Calculations on InGa₄PAs₄ [#160] (at p = 3 GPa) with PET-OMat-S+D3(BJ) (machine-learned potential) yield a cell volume per atom of 22 Å³ per atom.
Calculations on GaB₂P₃ [#156] (at p = 16 GPa) with B3PW91 (remark: doubtful: the step to a band edge, which was taken from another method's bands, may not hold here) yield a calculated minimum vertical band gap of 2.459 eV.
Calculations on TiTeH₂ [#166] with rVV10 yield a calculated band gap of 0.0 eV.
With PBEsol, we obtain for Rh₃Ir [#221] (uniaxial strain ∥ [001]: +1.5%) a cell volume per atom of 14 Å³ per atom.
With r²SCAN+D3(BJ), we obtain for 2H-tin disulfide a lowest optical-branch frequency at the BZ center (negative for an imaginary mode) of 209.4 1/cm.
With PBEsol+D3(BJ)+SOC, we obtain for Ba₂SrAg [#99] (cell parameters taken from Ba₂SrZn) a density of electronic states g(E) within roughly 0.2 eV on either side of the Fermi level of 0.992 states/eV per atom and a Fermi velocity averaged over the Fermi surface of 3.047 10⁵ m/s.
Calculations on CdZn₃Te₂Se₂ [#38] with Stillinger-Weber (force field) yield a cell volume per atom of 27 Å³ per atom.
With HSE06+D3(BJ), we obtain for HfZrTiTeS5 [P1] a calculated minimum vertical band gap of 1.431 eV.
Calculations on Ba₂SrRuO₆ [#87] (-1.5% (001) biaxial strain) with LDA (remark: not the ground state) yield a net spin moment of 0.2 Bohr magnetons per atom.
With r2SCAN, we obtain for yttrium tantalate [#119] a calculated minimum vertical band gap of 3.586 eV. As measured, YTaO4 (C2/c) has an optical gap of 5.0 eV (single crystal, absorption edge from Tauc plots of polarized transmittance).
With r2SCAN, we obtain for gallium phosphide a Poisson's ratio νH in the Hill approximation of 0.230, a hardness (Vickers, empirical estimate) of 8.797 GPa, a longitudinal sound velocity vl (polycrystalline) of 6.340 km s⁻¹, a S-wave velocity of the polycrystalline material of 3.753 km s⁻¹ and a Debye characteristic temperature from elastic data of 454.4 K. As measured, it has a Poisson's ratio of 0.31 (single crystal), a Knoop hardness of 945 kgf/mm² (300 K), a longitudinal speed of sound of 6.32 km/s (298 K), a transverse speed of sound of 3.75 km/s and a Debye temperature of 445 K (cubic, 300 K).
With r2SCAN, we obtain for Zr₂AlC MAX phase a lowest optical-branch frequency at the BZ center (negative for an imaginary mode) of 69.21 1/cm.
Calculations on Sn₂As₂Te₅ [#164] (-2% (0001) biaxial strain) with LDA (remark: doubtful: differences from other cells or methods may come from unequal k-meshes, smearings or other settings; without LO-TO splitting) yield a maximum zone-center phonon frequency (no LO-TO splitting) of 188 1/cm.
Calculations on YTlSnI₆ [#149] (cell parameters taken from YTlGeI₆) with evGW0@r²SCAN yield a calculated minimum vertical band gap of 4.158 eV.
Calculations on La3Tl3S3TeSe2 [Cm] with HSE06 yield a calculated band gap of 2.4 eV.
With PBEsol, we obtain for PdAuIn₄ [#123] a formation energy from the elements of -0.3 eV/atom.
Calculations on SbLaO₃ [#160] with HSE06 yield an electron band mass of 0.72 mₑ.
With PBEsol, we obtain for LiAgAl₂S₄ [#82] a K0 of 59 GPa.
Calculations on aluminum antimonide [#136] (cell parameters taken from GaSb) with MACE-MPA-0+D3(BJ) (machine-learned potential) (remark: without LO-TO splitting) yield a maximum zone-center phonon frequency (no LO-TO splitting) of 309 1/cm. Experimentally, unstrained AlSb (F-43m) has a highest zone-centre phonon of 319 cm⁻¹ (infrared reststrahlen reflectivity).
Calculations on Li2PbGeTe4 [I-42m] with PBEsol yield a calculated band gap of 0.2 eV.
Calculations on Na2LiAsSe4 [I-4] with AM05 (remark: doubtful: it includes the strain energy of another functional's geometry) yield a formation energy from the elements of -0.7 eV/atom.
With vdW-DF3-opt1, we obtain for BeZnS2 [Pmc21] a lowest optical-branch frequency at the BZ center (negative for an imaginary mode) of 79.75 1/cm.
Calculations on RuCuTi2 [Fm-3m] with SCAN yield a density of electronic states g(E) within roughly 0.2 eV on either side of the Fermi level of 0.703 states/eV per atom and a Fermi velocity averaged over the Fermi surface of 3.245 10⁵ m/s.
With vdW-DF2, we obtain for SrB2SiO6 [R-3] a calculated band gap of 5.9 eV.